At the r2SCAN+D3(BJ) level, H (P63/mmc) (at 4 GPa) (remark: doubtful: two programs disagree under rVV10) shows an atomic volume of 6 Å3/atom.

At the r2SCAN+SOC level, ordered Si0.3Ge0.7 (R3m) (biaxial ε_∥ = -2%, (0001) plane) shows an atomic volume of 21 Å3/atom.

At the PET-OMAD-S (machine-learned potential) level, AlNaS2 (R-3m) shows an atomic volume of 18 Å3/atom.

At the HSE03 level, Cu3W (Pm-3m) (remark: doubtful) shows an atomic volume of 13 Å3/atom.

At the r2SCAN+D3(BJ) level, InYS3 (Cmc21) shows an atomic volume of 26 Å3/atom.

According to HSE12s+SOC, PbSnIn7 (P312) has an atomic volume of 27 Å3/atom.

At the DFT-r2SCAN level, Sn2RbCsO3 (R-3m) (3 GPa) shows an atomic volume of 23 Å3/atom.

At the DFT-r2SCAN level, ordered In2Sn0.5Ge0.5S (I-4) shows an atomic volume of 29 Å3/atom.

At the DFT-PBEsol level, Ga3Al2Bi5 (C2) shows an atomic volume of 32 Å3/atom.

According to AM05, VTi2Si2 (P4/mbm) has an atomic volume of 14 Å3/atom.

According to BEEF-vdW, Ni5Ag (Pmmm) has an atomic volume of 12 Å3/atom.

Experiment gives unstrained PdTiGe (P-62m) a volume of 15.52 Å³/atom (293 K, diffraction). At the DFT-HSE06 level, PdTiGe (P-62m) (+0.5% uniaxial deformation along [11-20]) shows an atomic volume of 15 Å3/atom.

According to DFT-r2SCAN, GeSi2 (P-3m1) (1.5 GPa) has an atomic volume of 21 Å3/atom.

According to EAM (force field), Cu4Au5 (I4/mmm) (remark: doubtful: it relaxed to a cell whose proportions differ from the given one's by over 8%) has an atomic volume of 15 Å3/atom.

At the PET-MAD-S 1.6+D3(BJ) (machine-learned potential) level, AgYSr2F8 (I4/mmm) shows an atomic volume of 15 Å3/atom.

At the DFT (LDA) level, PbOsBe (I4mm) shows an atomic volume of 15 Å3/atom.